Calculated properties

[vdW-DF-cx] O8 P2 Zn3 (P-1, No. 2): hole effective mass (harmonic mean over directions) = 1.814 m0
[HSE12s] P3 S1 Se4 Y8 (R-3m, No. 166): average DOS within approximately ±0.4 eV of the Fermi level = 0.301 states/eV per atom
[hybrid DFT (HSE06)] Pt1 S1 (P4_2/mmc, No. 131), tin-on-platinum substitution (Sn(Pt)), 1 in 16 (remark: doubtful: it includes the strain energy of another functional's geometry): energy of substitution = 1.35 eV
[DFT (PBEsol)] (100)-oriented Ge1 Sc2 Te4 surface (I-4m2, No. 119), 5.9 Å film: calculated lowest direct band-gap energy E_dir = 1.133 eV
[DFT (r2SCAN)] Hf2TaSnS8 (P3m1), La substituting for Hf (site 2 of 2), 1 in 8 (remark: doubtful: it includes the strain energy of another functional's geometry): energy of substitution = 1.86 eV
[DFT (LDA)] double perovskite MgLa2GeO6, barium-on-lanthanum substitution (Ba(La)), 1 in 6 (remark: doubtful: it includes the strain energy of another functional's geometry): energy of substitution = 3.99 eV
[hybrid DFT (HSE06)] Pt7Ag5 (P2/m), (100) surface, 11.9 Å film (remark: doubtful: it includes the strain energy of another functional's geometry): surface energy γ = 1.53 J m-2
[DFT (PBEsol)] Al1 As1 In5 P3 Sb2 (Pm, No. 6): ΔH_f = -0.15 eV per atom
[DFT (PBEsol)] S5 Sc6 Si1 (C2/m, No. 12): calculated band gap E_g = 0.00 eV
[DFT (r2SCAN)] chalcopyrite CuGaS2 (I-42d, No. 122), cadmium-on-gallium substitution (Cd(Ga)), 1 in 8: cell length a = 5.324 Å, c-axis length = 10.67 Å, average distance from the dopant site to its 4 nearest neighbors = 2.489 Å, per-atom volume change ΔV/V_0 = 1.728 %
[DFT (r2SCAN)] PdPt2Sb2 (R-3m): ΔH_f = -0.42 eV per atom
[hybrid DFT (HSE06)] S6 Se4 Sn5, nitrogen-on-sulfur substitution (N(S)) (site 2 of 3) in a sheet, 1 in 12: calculated largest energy gap near the Fermi level = 1.528 eV, calculated occupied-unoccupied gap = 1.528 eV, M_tot per cell = 1 Bohr magnetons, maximum site-projected spin moment = 0.608 Bohr magnetons
[DFT (r2SCAN)] Co2AlSi2 (P-3m1), Mo substituting for Al, 1 in 6: average DOS within approximately ±0.4 eV of the Fermi level = 0.312 states/eV per atom
[rev-vdW-DF2] Ge2SSe (P21/c), sheet, 1 layer: calculated band gap E_g = 1.38 eV; vs experimental value: bulk Ge2SSe (alloy, Pnma): band gap = 1.38 eV (polarised absorption and photoreflectance)
[DFT (PBEsol)] Ca2 Pd1 Si3 Zn4 (P-4m2, No. 115), indium-on-zinc substitution (In(Zn)) (site 1 of 3), 1 in 12 (remark: doubtful: it relaxed to a cell whose proportions differ from the given one's by over 8%): average DOS within approximately ±0.4 eV of the Fermi level = 0.304 states/eV per atom
[hybrid DFT (HSE06)] Ag1 Au2 Se4 V1 (P-42m, No. 111): crystal density = 6.299 g/cm^3, average nearest-neighbour interatomic distance = 2.449 Å, cell length a = 6.012 Å, c-axis length = 6.335 Å, mean bond length at the Au site for 4-fold coordination = 2.552 Å, mean bond length at the Ag site for 4-fold coordination = 2.611 Å
[GLLB-SC] Ru4Si3Ge3 (C222): calculated band gap E_g = 0.21 eV
[r²SCAN+rVV10] (010)-oriented Ni1 Pt2 Si3 Ti3 surface (Imm2, No. 44), 12.2 Å film: CBM depth below vacuum = 4.17 eV
[DFT (r2SCAN)] (10-11)-oriented hcp Ag surface, 8.8 Å film: vacuum work function = 4.33 eV; vs experimental value: Ag (Fm-3m): work function = 4.52 eV
[DFT (r2SCAN)] Fe6 Ga1 Si1 (P4/mmm, No. 123), aluminum-on-gallium substitution (Al(Ga)), 1 in 4: average DOS within approximately ±0.4 eV of the Fermi level = 0.733 states/eV per atom, electron spin polarization in an energy window around E_F = -44.06 %, M_tot per cell = 53.32 Bohr magnetons, maximum site-projected spin moment = 2.571 Bohr magnetons
[DFT (PBEsol)] Ag1 Cu2 (C2/m, No. 12), neutral copper vacancy defect (v(Cu)) (site 3 of 3), 36-atom cell, Ag-rich (remark: doubtful: it relaxed to a cell whose proportions differ from the given one's by over 8%): defect formation energy = 1.05 eV
[HSE12] (100)-oriented Al1 In2 N3 surface (I-4m2, No. 119), 8.4 Å film: calculated band gap E_g = 1.88 eV
[DFT (r2SCAN)] Sn3Si5 (I-42m), Sb substituting for Sn (site 2 of 2), 1 in 15: calculated largest energy gap near the Fermi level = 0.615 eV, calculated occupied-unoccupied gap = 0.000 eV
[vdW-DF2] (10-10)-oriented Al1 Co1 Ti1 surface (P6_3/mmc, No. 194), 7.2 Å film (remark: doubtful: it includes the strain energy of another functional's geometry): surface energy γ = 2.12 J m-2
[DFT (PBEsol)] Ca3 Mg4 Y2, (0001)-cut slab, about 10 Å thick (on the ordered crystal's own axes), with Sr for the outermost Ca: calculated band gap E_g = 0.00 eV
[HSE12s] CaPd3Si2 (Imm2) (remark: doubtful): average DOS within approximately ±0.4 eV of the Fermi level = 0.288 states/eV per atom
[r²SCAN+rVV10] La3FeAu (C2/m), (010) surface, 7.7 Å film: magnetic moment per atom = 0.10 Bohr magnetons per atom
[hybrid DFT (HSE06)] (001)-oriented As2 Mg1 Ni4 surface (P4_2/mnm, No. 136), 5.5 Å film: calculated band gap E_g = 0.00 eV
[AM05] RbMo3S3 (P63/m), Cs substituting for Rb, 1 in 4 (remark: doubtful: it includes the strain energy of another functional's geometry): energy of substitution = -0.11 eV
[DFT (PBEsol)] TaWGe2Si2 (P4/mmm), neutral Ge vacancy, 24-atom cell, from the pure elements: defect formation energy = 2.80 eV
[LAK] Al2 Ga1 P3 (Pmm2, No. 25), lead-on-aluminum substitution (Pb(Al)) (site 2 of 3), 1 in 8: calculated largest energy gap near the Fermi level = 1.114 eV, calculated occupied-unoccupied gap = 0.000 eV
[EV93] Au4 Bi1 Pd3 (I4/mmm, No. 139): average DOS within approximately ±0.4 eV of the Fermi level = 0.442 states/eV per atom